DFT results

- MgMn2N2 [C2/m]: r²SCAN theoretical band gap 0.00 eV
- Lu2AgCuSe4 [Pmn21]: HSE06 theoretical band gap 2.48 eV
- NaCaSb [Pnma, No. 62]: HSE06 theoretical band gap 1.72 eV
- perovskite YGaO3 [Pnma, No. 62]: r²SCAN density 6.25 g/cm³, energy above competing phases 31 meV/atom, cohesive energy 6.10 eV/atom
- La2MgGeO6 [R-3, No. 148]: r²SCAN density 6.66 g/cm³, energy above competing phases -22 meV/atom, cohesive energy 6.17 eV/atom
- Ca3B2N4 [R-3, No. 148]: r²SCAN static dielectric constant 14.2
- BiNbO4 [C2/c]: a calculation of effective masses (r²SCAN on HSE06's structure, without spin-orbit coupling) mean hole mass 0.87 mₑ, density-of-states mass of the electrons 2.929 mₑ, electron mass in the lightest direction 0.629 mₑ, electron mass in the heaviest direction 8.828 mₑ, electrons' distance to the next band at their edge 0.60 eV, density-of-states mass of the holes 1.919 mₑ
- BaCaCu2Si2 [P-3m1, No. 164]: r²SCAN theoretical band gap 0.00 eV
- Tc [P-3m1, No. 164]: LDA formation energy 0.04 eV/atom
- ScHfOs2 [Fm-3m, No. 225]: GGA-PBEsol formation energy -0.51 eV/atom
- BaRh3Ga2 [P6/mmm, No. 191]: r²SCAN formation energy -0.67 eV/atom
- MgZn12 [P6/mmm, No. 191]: r²SCAN density 6.85 g/cm³, energy above competing phases 56 meV/atom, cohesive energy 1.48 eV/atom, states at Fermi level 0.26 per eV per atom
- breithauptite (NiSb) [P63/mmc]: GGA-PBEsol resistivity at 300 K of a square wire 8 nm wide 21.0 μΩ cm
- LaIrAlSi [Cmcm, No. 63]: isotropic Eliashberg theory in PBEsol superconducting temperature by isotropic Eliashberg theory 3.8 K
- NbMoO5(OH) [Pc, No. 7]: r²SCAN energy above competing phases 11 meV/atom
- TaCoSb [F-43m]: PBEsol, Reuss's bound at 300 K Reuss bulk modulus at 300 K by PBEsol 175 GPa
- CaMgAu [Pnma]: r²SCAN formation energy -0.69 eV/atom
- K2TiS3 [C2/c]: r²SCAN+rVV10 static dielectric constant 11.5
- Ba2PbO3 [P321, No. 150]: HSE06 theoretical least direct gap 3.70 eV
- TaSb [P-6m2, No. 187]: r²SCAN+rVV10 density 12.09 g/cm³, energy above competing phases 221 meV/atom, cohesive energy 5.56 eV/atom, states at Fermi level 0.14 per eV per atom
- thortveitite-type Mg2As2O7: r²SCAN volume 11.8 Å³/atom [experiment: volume 11.77 Å³/atom (diffraction)]
- vacancy-ordered double perovskite Cs2ZrCl6: r²SCAN theoretical band gap 4.10 eV [experiment: Cs2ZrCl6 (Fm-3m): optical gap 4.77 eV (nanostructure, UV-visible absorption onset)]
- SnI2 [Pmmn]: optB86b-vdW density 5.01 g/cm³, energy above competing phases 34 meV/atom [experiment: SnI2 (C2/m): density 5.285 g/cm³]
- CuHgAlBr6 [C2, No. 5]: the Bethe-Salpeter equation (on r²SCAN's bands) binding energy of the lowest singlet exciton by the Bethe-Salpeter equation 0.706 eV, height of the lowest singlet exciton above the lowest triplet 55.0 meV